DFT results

Task: estimate the r²SCAN result for Y8Te3 in C2/m (+2% biaxial strain in the (100) plane).
Answer: a-axis lattice constant 31.26 Å, lattice parameter b 4.178 Å, unit-cell edge length c 24.95 Å, theoretical density 5.354 g/cm³, average nearest-neighbor distance ⟨dNN⟩ 3.178 Å and shortest bond length from Y to its first coordination sphere 3.104 Å
Measurements on Y8Te3 (C2/m) find a = 31.153, b = 4.07, c = 24.375 Å (296 K, Guinier X-ray powder diffraction, on the paper's own axes).

Task: estimate the r²SCAN result for Ba₂HO₃V in Immm, #71 (at 12 GPa).
Answer: volume 13.6 Å³/atom

Task: estimate the HSE06+D3 result for Br₃FH₂Y₂ in P3m1, #156 (same cell size and shape as Sc₂H₂FBr₃).
Answer: calculated direct gap Eg,dir 4.672 eV

Q: What does MACE-MPA-0 (machine-learned potential) give for Lu2Hf2O7 in C2/m?
A: The volume is 15.8 Å³/atom.

Task: estimate the HSE06 result for Co₄Si in I4/m, #87 (nonmagnetic calculation).
Answer: average DOS within approximately ±0.4 eV of the Fermi level 0.545 states/eV per atom

Q: What does TASK give for K2NiF4-type barium orthostannate (at 3 GPa)?
A: The calculated direct gap Eg,dir is 4.863 eV.

Task: estimate the M06-SX result for tin monosulfide in P2₁/m, #11.
Answer: calculated direct gap Eg,dir 1.632 eV and harmonic mean of the directional hole effective masses 0.195 m_0
When SnS (orthorhombic layered, Pnma) is measured, the smallest direct gap is 1.33 eV (single crystal, 300 K, spectroscopic ellipsometry). When SnS (orthorhombic, Pnma) is measured, the hole mass is 0.95 m_e (density-of-states).

Task: estimate the LDA result for C₂₀H₁₆Br₂ in P-1, #2 (at 6 GPa).
Answer: electron band mass 1.16 m_0